Formula	Symmetry	Functional	Volume per atom [Å³ per atom]	measured
monoclinic PtCa₈Ge₁₅O₄₀	Cm	r2SCANh	10.8	-
orthorhombic ZrAcO₂N	Pnma	r2SCAN meta-GGA	14.7	-
monoclinic barium bismuthate	P2₁/c	r2SCAN meta-GGA	17.4	BaBiO3 (C2/m): volume 16.42 Å³/atom (diffraction)
Gd2O2(CO3)	Pbcn	r2SCAN meta-GGA	12.1	-
trigonal Ta₈RbC₄Se₈	P3m1	r2SCAN meta-GGA	21.4	-
monoclinic HfNiF₇	P2/c	r2SCAN+rVV10	11.5	-
tetragonal PdNaSi	P4/nmm	r2SCAN meta-GGA	20.0	-
hexagonal PbHf₂	P6₃/mmc	r2SCAN meta-GGA	22.2	-
tetragonal MoNb₅Sb₂	P-4m2	r2SCAN meta-GGA	18.0	-
Zn2Sn2Sb3As	C2	r2SCAN+rVV10	29.5	-
monoclinic Ag₄Tl₅LiS₁₀	C2/m	r2SCAN+rVV10	20.2	-
orthorhombic Al₂LiSbTe₂	Cmc2₁	r2SCAN+rVV10	29.5	-
CsBa2Ir2Si7	Cmcm	DFT (PBEsol)	21.6	-
orthorhombic CaHfO3	Pnma	HSE06 hybrid DFT	12.7	-
tetragonal BiAg₂Y₅	I4/mcm	r2SCAN meta-GGA	27.5	-
cubic In₈Pd₂₁V₃	Fm-3m	r2SCAN meta-GGA	16.0	-
monoclinic Ti₃Y₂Cs₂O₁₀	P2₁/c	r2SCAN+U+rVV10	13.9	-
cubic V₂₆HfC₂₇	Fm-3m	r2SCAN meta-GGA	9.0	-
monoclinic Hf₂Te	C2/m	r2SCAN+rVV10	23.1	-
NaAlSiTeSe3	P1	r2SCAN+rVV10	27.9	-
rhombohedral BiLiSe₂	R-3m	r2SCAN+rVV10	23.9	-
rhombohedral NiZnO₂	R-3m	r2SCAN+U	9.4	-
hexagonal Hf₃AuN₂	P6₃/mmc	r2SCAN meta-GGA	14.4	-
monoclinic Ga₂V₂Ti₄Ge₄C₃	C2/c	r2SCAN meta-GGA	13.9	-
trigonal Al₁₁Cs₃O₁₈	P-3m1	r2SCAN meta-GGA	12.4	-
cubic AlPd₂Li	Fm-3m	r2SCAN meta-GGA	13.4	-
Sb8Te	P-3m1	r2SCAN+D4	29.5	-
tetragonal Al₂CuAgS₄	I-4	HSE06 hybrid DFT	20.0	-
monoclinic Mo₈CuPr₄Li₃O₃₂	C2	r2SCANh	12.8	-
monoclinic ScSrC₃	C2/m	r2SCAN+rVV10	14.5	-
trigonal V₂Ti₂Rh₂N₃	P-3m1	OFR2	10.7	-
orthorhombic MnLaSi	Pnma	HSE06 hybrid DFT	22.8	-